Compound, Symmetry, System, experiment, Method, Remark, Result
HfSiO4, "Cmmm, no. 65", -, HfSiO4 (I41/amd): volume 10.73 Å³/atom (diffraction), PET-OMAD-S (machine-learned potential), -, volume 10 Å3/atom
froodite (PdBi2), -, "(001) surface, 11.2 Å thick", -, DFT-PBE, -, density of states N(E) averaged over approximately EF ± 0.2 eV 0.499 states/eV per atom
BiSbSeTe2, "R3m, no. 160", "two-dimensional crystal, 3-layer", -, HSE06@PBE, -, calculated band gap Eg 0.5 eV
zinc blende Si0.5Ge0.5 (110) surface, -, "d_slab = 15.7 Å, hydrogen termination", -, HSE06@PBE, -, VBM depth below vacuum 4.7 eV
FeGa3, P42/mnm, "(001) surface, 9.7 Å film", -, DFT-PBEsol, -, vacuum work function 4.5 eV
B2 CoHf (110) surface, "Pm-3m, no. 221", 6.7 Å thick, -, PW91, doubtful, net magnetization 0.0 Bohr magnetons per atom
Zr2Rb2KCsF12, "P3m1, no. 156", -, -, PET-MAD-S 1.6 (machine-learned potential), -, polycrystalline transverse sound velocity 1.862 km/s; Debye characteristic temperature from elastic data 238.0 K
BiNaS2 (11-20) surface, "R-3m, no. 166", 6.0 Å thick, "BiNaS2 (alloy, Fm-3m): band gap 1.4 eV (nanostructure, optical absorption)", WC, -, calculated band gap Eg 0.5 eV
Al5As2PSb2, "C2, no. 5", -, -, MACE-MPA-0 (machine-learned potential), -, bulk modulus B0 69 GPa
CuNiCo (100) surface, "I4mm, no. 107", 6.2 Å thick, -, DFT-r2SCAN, -, net magnetization 0.9 Bohr magnetons per atom
AlGa2As3 (11-20) surface, "P3m1, no. 156", 10.2 Å thick, -, DFT (LDA), -, VBM depth below vacuum 5.2 eV
FeCo (11-20) surface, "P-6m2, no. 187", 6.1 Å thick, -, DFT-PBE, doubtful, γ_surf 3.4 J/m^2
alpha-WSi2 (001) surface, -, 11.7 Å thick, WSi2 (I4/mmm): work function 4.7 eV (300 K), DFT-PBE, -, vacuum work function 4.5 eV
LaYAl2O6, P4/mmm, -, -, DFT-PBEsol, -, calculated band gap Eg 3.1 eV
NbBiO4, "Pmn21, no. 31", -, -, SevenNet-0 (machine-learned potential), -, formation energy from the elements -1.9 eV per atom
MgCaF4, "P4/mmm, no. 123", -, -, MACE-MPA-0 (machine-learned potential), -, highest zone-center phonon frequency of the computed cell 429.1 1/cm
fluorite CaF2, -, "neutral F-site vacancy, Ca-rich environment, 24 atoms per supercell", -, PET-OMat-S (machine-learned potential), -, defect formation energy 0.9 eV
Al2Ti, "Cmcm, no. 63", "neutral Al-site vacancy (next to 8 Al and 4 Ti), Ti-rich environment, 36 atoms per supercell", -, DFT-PBEsol, -, defect formation energy 1.8 eV
AlScGa4In2O12, "P1, no. 1", -, -, DFT-PBEsol, -, volume 11 Å3/atom
GaAl2N3, "I4/mmm, no. 139", "C on the N site (next to 2 Al and 4 Ga), 1 out of 15", -, DFT-PBEsol, -, lattice parameter a 2.904 angstrom; unit cell dimension c 12.45 angstrom; average bond length at the dopant site (6 nearest neighbors) 2.059 angstrom; change in cell volume per atom 0.945 %
HfSeTe, "P3m1, no. 156", "two-dimensional crystal, 3-layer", -, PBE+D3(BJ), -, mean NN distance 2.734 angstrom; geometric thickness (center to center of the outermost atoms) 16.15 angstrom; mean interlayer distance 6.388 angstrom
zinc blende SiC, -, "neutral interstitial Li atom, supercell size: 32 atoms", -, DFT-r2SCAN, "doubtful: the moment doesn't fit the electron count, so bands are partly filled on this k-mesh", net spin magnetisation per cell 0.778 Bohr magnetons; max. atomic spin moment ms 0.011 Bohr magnetons
Sb2S3, -, "I on the S site (6-fold site) in a sheet, 8.33% I-doped, at an in-plane biaxial strain of -0.5%", -, HSEsol, "doubtful: the k-mesh, or the interpolation on it, may be too coarse", calculated widest band gap in the vicinity of the Fermi level 1.058 eV; net spin magnetisation per cell 0.497 Bohr magnetons; max. atomic spin moment ms 0.036 Bohr magnetons
Al2Ga4N3P3, "P3m1, no. 156", "neutral P-site vacancy (site 2 of 3), supercell size: 36 atoms", -, RPBE, doubtful, net spin magnetisation per cell 0.150 Bohr magnetons; max. atomic spin moment ms 0.035 Bohr magnetons
GeSiN2O (001) surface, "P21, no. 4", 4.8 Å thick, -, DFT-PBEsol, -, E_vac − E_CBM 4.1 eV
AlCl3, "C2/m, no. 12", -, -, DFT-HSE06, -, calculated minimum direct band gap 6.624 eV
NbHf2CN2, "P3m1, no. 156", "neutral Nb-site vacancy, supercell size: 24 atoms", -, DFT-r2SCAN, -, mean radial displacement of the defect's first coordination shell (positive outward) 0.080 angstrom; max. displacement of host atoms 0.147 angstrom
Co2FeMn (010) surface, "Immm, no. 71", 4.1 Å thick, -, DFT-PBEsol, -, density of states N(E) averaged over approximately EF ± 0.2 eV 0.941 states/eV per atom; spin polarization around the Fermi energy -43.74 %; max. atomic spin moment ms 3.571 Bohr magnetons
B2AsSb, "R3m, no. 160", "S on the As site, 14.3% S-doped", -, DFT-PBEsol, -, calculated E_LUMO − E_HOMO 0.000 eV
rock-salt LaS, Fm-3m, -, -, revPBE, -, density of states N(E) averaged over approximately EF ± 0.4 eV 0.530 states/eV per atom
Ag2ZrBaSb4, "P4mm, no. 99", "Sc on the Zr site, 1 out of 4", -, DFT-PBEsol, doubtful, density of states N(E) averaged over approximately EF ± 0.4 eV 0.391 states/eV per atom
ordered In0.75Ga0.25Se, "Pm, no. 6", "two-dimensional crystal, 2-layer", -, PBE+D3(BJ), doubtful, E_vac − E_CBM 4.7 eV